Comparing methods with experiment: lattice constant c

gamma-CuTi-type ZrAg: calculated: revPBE+D3 6.519 Å; DFT-LDA 6.449 Å; r2SCAN meta-GGA 6.606 Å; DFT (PBE) 6.643 Å; rVV10 6.679 Å; HSE06+D3 6.494 Å; PBE0 6.6 Å; HSE06 hybrid DFT 6.618 Å | expt.: 6.603 Å (diffraction)
SmNi2B2C (I4/mmm): calculated: DFT (PBEsol) 10.06 Å | expt.: 10.254 Å (298 K)
scheelite-type YCrO4: calculated: DFT (PBE) 11.33 Å; DFT (PBEsol) 11.15 Å | expt.: 11.259 Å (synchrotron powder XRD)
BaAg2GeS4 (I-42m): calculated: DFT (PBEsol) 8.082 Å; r2SCAN meta-GGA 8.125 Å | expt.: 8.021 Å (tetragonal); 8.041 Å (tetragonal)
ZnS (P63mc): calculated: DFT (PBEsol) 49.52 Å; r2SCAN meta-GGA 49.77 Å; HSE06 hybrid DFT 50.12 Å | expt.: 50.08 Å (16-layer polytype, diffraction)
Ag2Nb4O11 (R3c): calculated: r2SCAN meta-GGA 37.24 Å | expt.: 37.045 Å
LiMnNbO4 (P4322): calculated: DFT (PBE) 8.695 Å; PBE+U 8.638 Å | expt.: 8.531 Å (powder, X-ray diffraction)
wurtzite CuI (P63mc): calculated: DFT (PBEsol) 6.903 Å; r2SCAN meta-GGA 6.994 Å; DFT (PBE) 7.058 Å; PBE+D3(BJ) 6.95 Å; r2SCAN+D3(BJ) 6.95 Å | expt.: 7.09 Å (diffraction)
LaNiSi (I41md): calculated: r2SCAN meta-GGA 13.95 Å; DFT (PBEsol) 13.8 Å; DFT-LDA 13.63 Å; DFT (PBE) 14.01 Å | expt.: 14.078 Å (powder XRD); 14.066 Å (powder XRD)
SrPd2Si2 (I4/mmm): calculated: r2SCAN meta-GGA 9.979 Å; DFT (PBEsol) 9.952 Å | expt.: 9.876 Å (X-ray powder diffraction); 9.88 Å
chalcopyrite TlCuSe2: calculated: DFT (PBEsol) 11.78 Å; PBE0 11.88 Å; r2SCAN meta-GGA 11.85 Å; r2SCAN-L 11.94 Å; DFT-LDA 11.62 Å; HSE06 hybrid DFT 11.91 Å; DFT (PBE) 12.02 Å; revPBE+D3 11.77 Å | expt.: 11.6 Å (chalcopyrite, 298 K); 11.65 Å (chalcopyrite, L.T., 298 K); 11.63 Å (chalcopyrite); 11.623 Å (diffraction)
LuPdSn (P-62m): calculated: DFT (PBEsol) 3.802 Å | expt.: 3.783 Å (Fe2P type)